formula & symmetry & method & cell volume per atom [Å^3/atom] & lab value \\
\hline
Sc2YGaN4 & C2/m & r2SCAN+SOC & 11.8 & - \\
BaFe$_{2}$SbAs & I4mm, tetragonal & DFT-PBEsol & 20.6 & - \\
K2CdThS4 & P2/m & r2SCAN+D4 & 26.3 & - \\
yttrium vanadate & Cmcm, orthorhombic & SevenNet-0+D3(BJ) (machine-learned potential) & 15.1 & YVO4 (I41/amd): volume 13.28 Å³/atom (diffraction) \\
Mg2Zn2SSe3 & R3m & DFT (r2SCAN) & 23.6 & - \\
hcp metallic silver & - & DFT (LDA) & 16.3 & volume 17.81 Å³/atom (diffraction) \\
Si2Se3 & R-3m & r2SCAN+rVV10 & 20.7 & - \\
Pt$_{2}$CuAl & I4/mmm, tetragonal & DFT-PBEsol & 13.6 & - \\